First-principles data

We ran DFT-PBE on CdPbSe₂ (P4/mmm, #123) (under 4 GPa) and found that its volume is 25.2 Å³/atom. We ran DFT-PBEsol on TiNbMo₂ (P2/m, #10) and found that its volume is 15.9 Å³/atom. As measured, unstrained Si3N4 (P63/m) has a volume of 10.42 Å³/atom (diffraction). When β-Si₃N₄ (uniaxial strain ε = +0.8% along [0001]) is calculated with MACE-MPA-0 (machine-learned potential), the volume is 10.6 Å³/atom. When Ge₂Ga₂Te₅ (P-3m1, #164) is calculated with rev-vdW-DF2, the volume is 27.0 Å³/atom. When WMoSe₄ (P-6m2, #187) is calculated with PET-OMAD-S+D3(BJ) (machine-learned potential), the volume is 18.8 Å³/atom. Experimentally, Ni3Sb (Pmmn) has a volume of 13.02 Å³/atom (diffraction). When Ni₃Sb (Pm-3m, #221) is calculated with DFT-PBEsol, the volume is 12.5 Å³/atom. When CoZr₃Ni₂Si₃ (P3m1, #156) is calculated with PET-MAD-S 1.6 (machine-learned potential), the volume is 16.6 Å³/atom. We ran PET-OMat-S (machine-learned potential) on PdPtNi₂ (R-3m, #166) and found that its volume is 13.4 Å³/atom. We ran PBE+U on BaMnGa4O8 (Imm2) and found that its volume is 13.8 Å³/atom. Experimentally, Bi2Se3 (R-3m) at ambient pressure has a volume of 28.38 Å³/atom (diffraction). We ran PBE+D3(BJ) on rhombohedral Bi₂Se₃ (under 1.5 GPa) and found that its volume is 27.2 Å³/atom. We ran PW91 on InGaSb₂ (P4/mmm, #123) and found that its volume is 26.2 Å³/atom. When Ca₃AsNbO₇ (I4mm, #107) is calculated with PBE+D3(BJ), the volume is 13.5 Å³/atom. When Cd₂SSe (Cm, #8) is calculated with Stillinger-Weber (force field), the volume is 26.2 Å³/atom. When SnGeSi₆ (R3m, #160) is calculated with DFT-PBE, the volume is 22.5 Å³/atom. When antiperovskite Ni₃ZnN is calculated with DFT-PBE, the volume is 10.7 Å³/atom. When Zn₄S₃Se (P3m1, #156) is calculated with CHGNet 0.3.0 (machine-learned potential), the volume is 21.0 Å³/atom.